{"formula": "beryllium zinc selenide (BeZn3Se4)", "sg": "I-42m", "xc": "HSE06", "calculated minimum direct band gap [eV]": 2.996}
{"formula": "ordered Hg0.5Mg0.5Se", "sg": "Cm", "case": "external pressure of 4 GPa", "xc": "PBE0-1/3", "calculated minimum direct band gap [eV]": 2.839}
{"formula": "thallium gallium aluminum arsenide (TlGaAl3As5)", "sg": "Imm2", "xc": "r2SCAN", "calculated minimum direct band gap [eV]": 0.941}
{"formula": "beryllium zinc oxide (BeZn2O3)", "sg": "Imm2", "xc": "PBE0", "calculated minimum direct band gap [eV]": 4.262}
{"formula": "LiThNS", "sg": "R-3m", "xc": "r2SCAN", "calculated minimum direct band gap [eV]": 2.312}
{"formula": "ordered Mg0.5Zn0.5Se", "sg": "R3m", "xc": "r²SCAN+rVV10", "calculated minimum direct band gap [eV]": 2.192}
{"formula": "gallium aluminum nitride (GaAl2N3)", "sg": "Imm2", "measured": "GaAl2N3 (alloy, P63mc): band gap 4.87 eV (film, optical transmittance and reflectance)", "xc": "MGGAC", "calculated minimum direct band gap [eV]": 4.220}
{"formula": "ordered Sn0.125Ge0.625Si0.25", "sg": "Cmm2", "case": "biaxial ε_∥ = +1.5%, (001) plane", "xc": "HISS+SOC", "calculated minimum direct band gap [eV]": 0.703, "elastic strain energy [meV/atom]": 4.779, "average in-plane stress (tensile positive) [GPa]": 2.181}
{"formula": "silver indium bismuth iodide (AgIn2BiI6)", "sg": "R3", "xc": "optB86b-vdW", "calculated minimum direct band gap [eV]": 1.482}
{"formula": "MgZn3Te4", "sg": "P-43m", "measured": "MgZn3Te4 (alloy, F-43m): band gap 2.4 eV (UV-vis-NIR transmittance)", "xc": "DD-RSH-CAM", "calculated minimum direct band gap [eV]": 2.714}
{"formula": "SrGe2Te3", "sg": "P-3m1", "xc": "HSE06", "calculated minimum direct band gap [eV]": 1.591}
{"formula": "zinc-blende BeS", "sg": "F-43m", "case": "+2% biaxial strain in the (110) plane, other dimensions held", "xc": "PBEsol", "calculated minimum direct band gap [eV]": 5.245}
{"formula": "Al2BP3", "sg": "P3m1", "case": "+3% [0001] uniaxial strain, lateral dimensions fixed", "xc": "GW (G₀W₀@HSE06)", "calculated minimum direct band gap [eV]": 2.465}
{"formula": "Ba2Cu2STeSe", "sg": "Cm", "case": "+2% biaxial strain in the (001) plane, other dimensions held", "xc": "M06-2X", "calculated minimum direct band gap [eV]": 4.185}
{"formula": "magnesium nitride (Mg3N2)", "sg": "R-3c", "case": "external pressure of 16 GPa", "measured": "Mg3N2 (anti-bixbyite, Ia-3) at ambient pressure: band gap 2.8 eV", "xc": "MS2", "calculated minimum direct band gap [eV]": 2.079}
{"formula": "In3Al4P7", "sg": "R3m", "case": "+1.2% uniaxial strain along [1-100]", "xc": "HISS", "calculated minimum direct band gap [eV]": 2.966}
{"formula": "Cu2CdSiSe4", "sg": "Pmn21", "case": "+1% uniaxial strain along [100]", "xc": "DD-PBE0", "calculated minimum direct band gap [eV]": 1.292}
{"formula": "CuAlC4N4", "sg": "P-43m", "xc": "DD-r²SCANH", "calculated minimum direct band gap [eV]": 6.433}
{"formula": "ordered Mg0.25Zn0.75O", "sg": "R-3m", "case": "external pressure of 2 GPa", "measured": "Mg0.25Zn0.75O (alloy, P63mc): band gap 3.83 eV (film, optical absorption)", "xc": "N12-SX", "calculated minimum direct band gap [eV]": 3.495}
{"formula": "wurtzite Si0.5Ge0.5", "case": "biaxial ε_∥ = -2.4%, (0001) plane", "xc": "LDA", "calculated minimum direct band gap [eV]": 0.782}
{"formula": "barium niobium oxide (Ba2Nb2O7)", "sg": "C2/m", "case": "+3% uniaxial strain parallel to [010]", "xc": "GW (G₀W₀@PBEsol)", "calculated minimum direct band gap [eV]": 5.761}
{"formula": "Cs2ZnCl2Br2", "sg": "I4/mmm", "xc": "HSE06", "calculated minimum direct band gap [eV]": 4.328, "isotropic shear modulus μ (Hill approximation) [GPa]": 6.32, "Young's modulus (Voigt–Reuss–Hill average) [GPa]": 16.52, "stiffness matrix element C11 [GPa]": 24.62, "stiffness matrix element C12 [GPa]": 9.96, "stiffness matrix element C13 [GPa]": 8.60}
{"formula": "K2GeCl6", "sg": "I4/m", "case": "+1.5% shear, axes [100] and [001]", "xc": "SCAN", "calculated minimum direct band gap [eV]": 2.371}
{"formula": "Ag2GeTe2Se", "sg": "Cmc2_1", "xc": "HSEsol", "calculated minimum direct band gap [eV]": 0.744, "hole effective mass (harmonic mean over directions) [m0]": 0.618}
{"formula": "MgAg2SnS4", "sg": "P-42m", "case": "-1% biaxial strain in the (001) plane", "xc": "HSE06", "calculated minimum direct band gap [eV]": 1.678, "elastic strain energy [meV/atom]": 0.811, "average in-plane stress (tensile positive) [GPa]": -0.547}
{"formula": "calcium cadmium hafnium oxide (CaCdHf2O6)", "sg": "Imm2", "xc": "DD-PBE0", "calculated minimum direct band gap [eV]": 5.018}
{"formula": "cubic perovskite CsMgCl3", "sg": "Pm-3m", "measured": "CsMgCl3 (P63/mmc): band gap 8.5 eV", "xc": "LDA", "calculated minimum direct band gap [eV]": 3.721}
{"formula": "ZrTi2S5Se", "sg": "Cm", "xc": "HSE06", "calculated minimum direct band gap [eV]": 0.842, "hole effective mass (harmonic mean over directions) [m0]": 0.259}
{"formula": "ZnIn2SnAs4", "sg": "I-42m", "xc": "HSE06", "calculated minimum direct band gap [eV]": 0.502}
{"formula": "CsRb2BiF6", "sg": "R3", "case": "+0.5% biaxial strain in the (0001) plane", "xc": "HSE06", "calculated minimum direct band gap [eV]": 6.227, "elastic strain energy [meV/atom]": 0.160, "average in-plane stress (tensile positive) [GPa]": 0.217}
{"formula": "CdZn3S2Te2", "sg": "Pm", "xc": "LDA", "calculated minimum direct band gap [eV]": 0.449}
{"formula": "zirconium platinum sulfide (Zr2PtS6)", "sg": "P-3m1", "xc": "HSE06+D3", "calculated minimum direct band gap [eV]": 2.020}